DFT results

compound  space group  method  result  observed
La2ScPt3Al4  P-4m2  r2SCAN  interband part of Im ε(ω) at a photon energy of 3 eV 9.5; interband part of Im ε(ω) at a photon energy of 5 eV 6.4  -
open-framework silicon (Si24)  -  GW (G0W0@r2SCAN)  calculated E_g^dir 1.20 eV; quasiparticle weight at the valence band maximum 0.76; QP weight at the CBM 0.78  smallest direct gap = 1.51 eV (single crystal, optical absorption)
VMo4Si3  I4/mcm  r2SCAN  3d-projected local density of states at the Fermi level per eV per vanadium atom 0.99; 4d-projected local density of states at the Fermi level per eV per molybdenum atom 0.71; 3p-projected local density of states at the Fermi level per eV per silicon atom 0.064  -
Pd3CuAs  P21/m  r2SCAN  ΔE_f -0.24 eV atom⁻¹  -
AsNOPa2  P3m1, trigonal  r2SCAN  mean Pa Bader volume 18.9 Å3; mean As Bader volume 26.7 Å3; mean O Bader volume 11.3 Å3; mean N Bader volume 13.4 Å3  -
Ca2InO6Sb  C2/m, monoclinic  r2SCAN  electron effective mass m* 0.39 m_e  -
Na2Cu(SO4)2·2H2O  P21/c  r2SCAN+U  volume per atom 10.0 Å3/atom  volume = 10.13 Å³/atom (diffraction)
Zn7V3O12(SO4)(OH)3  P63mc  HSE06  calculated E_g^dir 4.35 eV; calculated band-gap energy (incl. SOC) 4.33 eV  -
AgCl6PbPu  P4_2nm, tetragonal  r2SCAN+rVV10  in-plane (ab) electron effective mass 14 m_e  -
Co2GaMn  P4/mmm, tetragonal  r2SCAN  Drude plasma energy ħΩ_p 3.68 eV; r.m.s. Fermi speed 3.01 ×10⁵ m/s; interconnect figure of merit ρλ 12.3 ×10⁻¹⁶ Ω m²; minimum plasma frequency 3.49 eV; maximum plasma energy ħω_p 4.02 eV; figure of merit ρλ along the optimal transport axis 10.2 ×10⁻¹⁶ Ω m²  -
Ga2LaRh2Y  P-3m1, trigonal  r2SCAN  minimum rhodium–gallium bond distance d_min 2.51 angstrom; minimum yttrium–rhodium bond distance d_min 3.04 angstrom; minimum lanthanum–gallium bond distance d_min 3.28 angstrom  -
Ca2InN  Cmcm, orthorhombic  r2SCAN  interband part of Im ε(ω) at a photon energy of 3 eV 11; interband part of Im ε(ω) at a photon energy of 5 eV 3.9  -